Computed values

Calculations on HfWSi in Fmmm with PET-OMat-S (machine-learned potential) yield a volume of 16.2 Å³ per atom.
With LDA, we obtain for AsNa<sub>2</sub>PS<sub>4</sub> in P1 a volume of 21.1 Å³ per atom.
With GGA-PBEsol, we obtain for AuMgRbSe<sub>2</sub> in P2/c (remark: doubtful: it relaxed to a cell whose proportions differ from the given one's by over 8%) a volume of 27.4 Å³ per atom.
With r²SCAN+SOC, we obtain for Ge<sub>4</sub>HfLu in Pm a volume of 18.8 Å³ per atom.
Calculations on potassium calcium bromide in R-3 with r²SCAN+rVV10 yield a volume of 35.2 Å³ per atom.
Calculations on AlGaN<sub>2</sub> in P-4m2 (2 + 2 superlattice) with PET-OMat-S (machine-learned potential) yield a volume of 11.2 Å³ per atom.
With r²SCAN, we obtain for CGe<sub>5</sub> in P3m1 a volume of 19.2 Å³ per atom.
Calculations on Mg<sub>3</sub>SSe<sub>2</sub> in Immm (+1% biaxial strain in the (001) plane) with PET-OMat-S (machine-learned potential) yield a volume of 20.2 Å³ per atom.
Calculations on zirconium trisulfide in P2<sub>1</sub>/m (+1% uniaxial strain along [100]) with r²SCAN+D3(BJ) yield a volume of 21.0 Å³ per atom.
Calculations on silicon dioxide in I-4 with MACE-MPA-0+D3(BJ) (machine-learned potential) (remark: doubtful) yield a volume of 15.6 Å³ per atom. Experimentally, SiO2 (P3221) has a volume of 12.54 Å³/atom (diffraction).
With HSE06+D3, we obtain for monoclinic arsenic tritelluride (+2% biaxial strain in the (001) plane) a volume of 29.2 Å³ per atom. Experiment gives unstrained As2Te3 (C2/m) a volume of 28.25 Å³/atom (diffraction).
With r²SCAN+SOC, we obtain for Al<sub>2</sub>As<sub>2</sub>InN in Imm2 (-2.25% biaxial strain in the (100) plane) a volume of 19.1 Å³ per atom.
With r²SCAN, we obtain for CaN<sub>2</sub>Zr in R-3m a volume of 13.3 Å³ per atom.
With rVV10, we obtain for trigonal Se in P3121 (+3% uniaxial strain along [0001]) a volume of 26.7 Å³ per atom. Measurements on unstrained Se (P3121) find a volume of 27.26 Å³/atom (diffraction).
Calculations on Ag<sub>3</sub>NaSe<sub>4</sub>Zr in P-43m with GGA-PBEsol yield a volume of 26.9 Å³ per atom.
Calculations on PdPt in C2/m with GGA-PBEsol yield a volume of 14.8 Å³ per atom.
With r²SCAN, we obtain for K2NaI2Br in Immm a volume of 38.6 Å³ per atom.
With HISS, we obtain for LaIn2BiTe4 in P2/m (+3.6% biaxial strain in the (001) plane) a volume of 37.1 Å³ per atom.
Calculations on VWS2Te2 in P3m1 with rVV10 yield a volume of 22.3 Å³ per atom.
Calculations on Cu<sub>4</sub>GeHg<sub>2</sub>S<sub>8</sub>Si in Pm (-0.5% uniaxial strain along [100]) with r²SCAN yield a volume of 19.5 Å³ per atom.
Calculations on AlSSe<sub>3</sub>W in Amm2 with r²SCAN yield a volume of 21.8 Å³ per atom.
Calculations on HfCu2 in P6/mmm (+1.5% biaxial strain in the (0001) plane) with r²SCAN yield a volume of 15.0 Å³ per atom.
Calculations on Ag<sub>2</sub>BaLaSn<sub>2</sub> in P-3m1 with GGA-PBEsol yield a volume of 28.1 Å³ per atom.
Calculations on LiNi<sub>3</sub> in Pm-3m with PET-OMat-S (machine-learned potential) yield a volume of 10.7 Å³ per atom.
Calculations on Hf<sub>2</sub>N<sub>3</sub>Na in P-3m1 (+0.5% biaxial strain in the (0001) plane) with PET-MAD-S 1.6 (machine-learned potential) yield a volume of 12.6 Å³ per atom.
Calculations on Al<sub>6</sub>CuRu in Fm-3m with PET-OMAD-S (machine-learned potential) yield a volume of 14.2 Å³ per atom.
With rSCAN, we obtain for Hf<sub>2</sub>InV in P4/mmm a volume of 19.6 Å³ per atom.
With r²SCAN, we obtain for ZnGaN2 in P-4m2 a volume of 11.6 Å³ per atom.
Calculations on CuRh<sub>2</sub>W in I4/mmm with BLYP yield a volume of 14.7 Å³ per atom.
Calculations on As<sub>3</sub>LiO<sub>8</sub> in C2/m with r²SCAN+rVV10 yield a volume of 11.0 Å³ per atom.
Calculations on chalcopyrite copper indium telluride (-1% biaxial strain in the (110) plane) with GGA-PBEsol yield a volume of 29.2 Å³ per atom. Experiment gives unstrained CuInTe2 (I-42d) a volume of 29.33 Å³/atom (diffraction).
Calculations on BaAuSi2P3 in P21/m with MACE-MPA-0 (machine-learned potential) yield a volume of 24.0 Å³ per atom.